Simulation summary

formula  symmetry  theory  result  experiment
α-MgH2  P42/mnm  HSEsol  theoretical lowest direct bandgap 5.646 eV  -
CuInTe2  I-42d  PET-OMAD-S (machine-learned potential)  shear modulus (VRH average) 18.19 GPa; Hill-averaged Young's modulus 48.50 GPa; elastic constant C11 62.56 GPa; elastic constant C12 41.17 GPa; elastic constant C13 41.40 GPa; elastic constant C33 63.31 GPa  Young's modulus 64 GPa (chalcopyrite, ultrasound)
antifluorite Rb₂Te  -  DFT-LDA  theoretical lowest direct bandgap 1.849 eV  -
Cs₂AgBiCl₆ double perovskite  Fm-3m  GGA-PBEsol  atomic volume 30.4 Å^3/atom  volume 31.43 Å³/atom (293 K, diffraction)